{"compound": "cubic F₃RbZn", "system": "under biaxial strain of +1% in the (110) plane", "method": "DFT-PBEsol", "static ε_r": 8.6}
{"compound": "α-ClNZr", "space_group": "#59", "method": "PBE+D3(BJ)", "static ε_r": 17.6}
{"compound": "trigonal ordered Hg₀.₂₅Zn₀.₇₅S", "space_group": "#156", "system": "under biaxial strain of +1.5% in the (0001) plane", "method": "DFT-PBE", "remark": "doubtful", "static ε_r": 12.4}
{"compound": "tetragonal ordered Hf₀.₇₅Zr₀.₂₅O₂", "space_group": "#111", "method": "DFT-PBEsol", "remark": "doubtful: two programs disagree under PBEsol", "static ε_r": 71.4}
{"compound": "hexagonal S₂W", "space_group": "#194", "system": "under biaxial strain of +3% in the (0001) plane", "method": "PBE+D3(BJ)", "static ε_r": 12.1}
{"compound": "tetragonal ordered In₀.₅Ga₀.₂₅Al₀.₂₅N", "space_group": "#82", "system": "under biaxial strain of +3% in the (001) plane", "method": "DFT-PBEsol", "remark": "doubtful", "static ε_r": 12.6}
{"compound": "hexagonal O₂Sn", "space_group": "#186", "system": "under biaxial strain of +3% in the (0001) plane", "experimental value": "unstrained O2Sn (cassiterite, P42/mnm): static permittivity 14 (natural mineral grains)", "method": "PBE+D3(BJ)", "remark": "doubtful", "static ε_r": 10.8}
{"compound": "B1 CsH", "method": "DFT-PBE", "static ε_r": 10.5}
{"compound": "tetragonal ordered Hf₀.₅Zr₀.₅O₂", "space_group": "#115", "system": "+1.6% uniaxial strain parallel to [110]", "experimental value": "Hf0.5Zr0.5O2 (alloy, mixed orthorhombic/tetragonal): static permittivity 61 (298 K, 10 nm ALD film, oxygen-deficient (0.1 s ozone dose), 1 kHz, zero bias, small-signal capacitance)", "method": "DFT-PBE", "static ε_r": 164.1}
{"compound": "cubic F₂Pb", "system": "applied [110]–[001] shear of +3%", "experimental value": "unstrained F2Pb (cubic, Fm-3m): static permittivity 29.3", "method": "DFT-PBE", "static ε_r": 35.6}
{"compound": "cubic AlN", "space_group": "#216", "system": "at the lattice parameters of GaN", "experimental value": "AlN (F-43m): static permittivity 8.07 (film, from the ellipsometric dielectric function)", "method": "DFT-PBEsol", "static ε_r": 9.2}
{"compound": "trigonal PtS₄Sn", "space_group": "#156", "method": "PBE+D3(BJ)", "static ε_r": 15.0}
{"compound": "rutile (O₂Ti)", "system": "-2.4% uniaxial strain parallel to [001]", "experimental value": "unstrained O2Ti (rutile, P42/mnm): static permittivity 100 (298 K)", "method": "PBE+D3(BJ)-ATM", "static ε_r": 446.8}
{"compound": "trigonal ordered Mg₀.₅Cd₀.₅Te", "space_group": "#156", "system": "pressurized to 2 GPa", "method": "DFT-PBEsol", "static ε_r": 9.0}
{"compound": "tetragonal ordered Sc₀.₅In₀.₅N", "space_group": "#123", "method": "DFT-PBEsol", "remark": "doubtful", "static ε_r": 60.9}
{"compound": "tetragonal ordered Ba₀.₅Ca₀.₅TiO₃", "space_group": "#99", "method": "DFT-PBE", "static ε_r": 61.2}
{"compound": "MgZnO2", "space_group": "C2/m", "method": "DFT-PBEsol", "static ε_r": 16.8}
{"compound": "cubic BAs", "space_group": "F-43m", "system": "+1% biaxial strain in the (001) plane", "method": "DFT-PBE", "static ε_r": 10.0}
{"compound": "α-cristobalite GeO₂", "space_group": "#92", "system": "+1% strain along the [110] axis, no transverse cell relaxation", "experimental value": "unstrained GeO2 (P42/mnm): static permittivity 14.5 (single crystal, in the basal plane, infrared reflectance)", "method": "DFT-PBEsol", "static ε_r": 5.7}
{"compound": "orthorhombic BaO₃Ti", "system": "under biaxial strain of -1.5% in the (010) plane", "experimental value": "unstrained BaO3Ti (orthorhombic perovskite, Amm2): static permittivity 800 (213 to 268 K, approximate, below 100 MHz)", "method": "DFT-PBEsol", "static ε_r": 90.0}
{"compound": "ceria (CeO₂)", "space_group": "#225", "experimental value": "static permittivity 23 (microwave dielectric resonator)", "method": "DFT-PBE", "static ε_r": 31.7}
{"compound": "rutile F₂Mg", "space_group": "#136", "system": "under biaxial strain of -3.6% in the (001) plane", "experimental value": "unstrained F2Mg (P42/mnm): static permittivity 5.5", "method": "r2SCAN+D3(BJ)", "static ε_r": 5.2}
{"compound": "monoclinic ordered Sc₀.₈Ga₀.₂N", "space_group": "#12", "method": "DFT-PBEsol", "remark": "doubtful", "static ε_r": 55.1}
{"compound": "Al2SeS", "space_group": "P-6m2", "method": "PBE+D3(BJ)", "static ε_r": 8.3}
{"compound": "2H-WSe2", "space_group": "P63/mmc", "system": "+1.6% biaxial strain in the (0001) plane, other dimensions held", "experimental value": "unstrained WSe2 (P63/mmc): static permittivity 9 (along c)", "method": "PBE+D3(BJ)", "static ε_r": 13.3}
{"compound": "orthorhombic tridymite (O₂Si)", "space_group": "#20", "system": "under biaxial strain of -0.75% in the (001) plane", "experimental value": "unstrained O2Si (amorphous, fused silica): static permittivity 3.78", "method": "DFT-PBEsol", "static ε_r": 4.0}
{"compound": "tetragonal ordered ZnS₀.₅Se₀.₅", "space_group": "#115", "system": "+1.5% equibiaxial strain in (110), other strain components zero", "method": "DFT-PBE", "static ε_r": 10.6}
{"compound": "SrCd3F8", "space_group": "Pm-3m", "method": "DFT-PBEsol", "static ε_r": 8.2}
{"compound": "strontianite (CO₃Sr)", "space_group": "#62", "experimental value": "static permittivity 8.85 (powder, 298 K, dielectric measurement at 200 kHz)", "method": "DFT-PBEsol", "static ε_r": 7.7}
{"compound": "rocksalt MgSe", "space_group": "#225", "system": "+0.75% uniaxial strain parallel to [110]", "method": "DFT-PBE", "static ε_r": 20.2}
{"compound": "tetragonal AlLaO₄Pb", "space_group": "#107", "method": "DFT-PBEsol", "static ε_r": 48.0}
{"compound": "rocksalt AgCl", "space_group": "#225", "system": "+0.75% uniaxial strain parallel to [110]", "experimental value": "unstrained AgCl (Fm-3m): static permittivity 12.3 (at 2 MHz)", "method": "DFT-PBEsol", "static ε_r": 12.2}